Simulation summary

## Zr2AlSi2 [C2/c]
TM results
remark: doubtful: it includes the strain energy of another functional's geometry
heat of formation: -0.87 eV per atom

## rhombohedral Ga2SbSe [No. 166]
mBEEF results
heat of formation: -0.07 eV per atom

## Ca2AgCd [Fm-3m]
DFT (LDA) results
heat of formation: -0.35 eV per atom

## cubic NbIrPb [No. 216]
hybrid DFT (HSE06) results
remark: doubtful: it includes the strain energy of another functional's geometry
heat of formation: -0.36 eV per atom

## orthorhombic KSrI3 [No. 63]
DFT (r2SCAN) results
heat of formation: -2.01 eV per atom

## tetragonal MoCuNi2 [No. 119]
AM05 results
heat of formation: 0.11 eV per atom

## tetragonal InAl2PAs2 [No. 119]
DFT (LDA) results
heat of formation: -0.40 eV per atom

## trigonal In5GaAs3Bi3 [No. 156]
DFT-PBEsol results
heat of formation: -0.01 eV per atom

## KIn3As2Te2 [P-4m2]
PET-OMat-S (machine-learned potential) results
heat of formation: -0.42 eV per atom

## B33 HfPt [No. 63]
optB88-vdW results
remark: doubtful: it includes the strain energy of another functional's geometry
heat of formation: -1.17 eV per atom
experiment: formation enthalpy -226 kJ/mol (experimental value quoted from Gachon et al.)

## Ga2B2N3Sb [R3m]
vdW-DF2 results
heat of formation: 0.10 eV per atom

## Hf3NiN [Cmcm]
optPBE-vdW results
heat of formation: -1.07 eV per atom

## monoclinic SrCaYAgSe4 [No. 10]
SevenNet-l3i5 (machine-learned potential) results
heat of formation: -1.60 eV per atom

## hexagonal SrPdP [No. 194]
PBEsol+SOC results
heat of formation: -1.02 eV per atom

## orthorhombic ZrMo2C [No. 65]
hybrid DFT (HSE06) results
remark: doubtful: it includes the strain energy of another functional's geometry
heat of formation: -0.21 eV per atom

## Na2Ag2TiS4 [C222]
r2SCAN+rVV10 results
remark: doubtful: it includes the strain energy of another functional's geometry
heat of formation: -1.00 eV per atom